Calculated properties

Compound; Space group; Theory; Remark; Volume [Å^3/atom]; experiment
hexagonal Pd2Ge; P-62m; BLYP; -; 17; -
CdTm2S4 thiospinel; -; optB88-vdW; -; 25; -
Pt3Ho; Pm-3m, cubic; revPBE+D3; -; 16; volume = 16.71 Å³/atom (diffraction)
columbite calcium metaniobate; -; AM05; -; 13; volume = 12.41 Å³/atom (diffraction)
NbInCa2O6; P21/c, monoclinic; GGA-PBE; -; 13; volume = 12.52 Å³/atom (diffraction)
Mo3Zn2O8; P63mc, hexagonal; r2SCANh; -; 11; volume = 11.06 Å³/atom (293 K, diffraction)
Fe2As; P4/nmm; HSEsol; -; 14; volume = 13.10 Å³/atom (diffraction)
tetragonal Fe2B; I4/mcm; MS2; -; 9; volume = 9.24 Å³/atom (diffraction)
cubic germanium monotelluride; Fm-3m, cubic; revPBE; -; 28; volume = 27.16 Å³/atom (diffraction)
NbCuCs2Se4; Fddd, orthorhombic; r2SCAN-L; -; 35; volume = 33.39 Å³/atom (293 K, diffraction)
antifluorite sodium telluride; -; HSE06+D3; -; 29; volume = 32.60 Å³/atom (diffraction)
CaI2; P-3m1; r2SCAN+D4; -; 41; -
PtCu3; Pm-3m; RPBE; -; 13; -
titanium aluminum carbide 312 MAX phase; -; r2SCAN, at 300 K with vibrations; -; 13; -
Tl6SeI4; P4/mnc; BLYP; it relaxed far from the starting structure; 51; volume = 37.04 Å³/atom (diffraction)
grossite CA2; -; PET-OMATPES (a learned potential that was trained on r2SCAN), at its own relaxed structure and not DFT's; -; 12; volume = 12.42 Å³/atom (295 K, diffraction)